TaW3Se8 (space group Pmm2) was studied in optPBE-vdW, where its volume equals 22.1 Å³ per atom.

Ga2NiCo4Cu (space group R-3m) was studied in r2SCAN meta-GGA, where its volume equals 11.3 Å³ per atom.

Within rev-vdW-DF2, H4GeNCl3 (space group R3) is found to have a volume of 17.0 Å³ per atom.

BaSrLaTaO6 (space group Cm) (-1.5% uniaxial strain along [001]) was studied in MACE-MPA-0 (machine-learned potential), where its volume equals 16.0 Å³ per atom.

Within PET-OMat-S (machine-learned potential), GdNiO2 (space group P4/mmm) (at 12 GPa) is found to have a volume of 11.3 Å³ per atom.

Within DFT (PBEsol), CoCr3 (space group Pm-3n) is found to have a volume of 10.9 Å³ per atom.

Within HSE06 hybrid DFT, T-NbYO4 (P = 4 GPa) is found to have a volume of 12.0 Å³ per atom. Experiment gives NbYO4 (C2/c) at ambient pressure a volume of 12.22 Å³/atom (diffraction).

Within PET-MAD-S 1.6 (machine-learned potential), WNbGe2Si2 (space group C2/m) ((001) biaxial strain, ε = +0.8%) is found to have a volume of 14.9 Å³ per atom.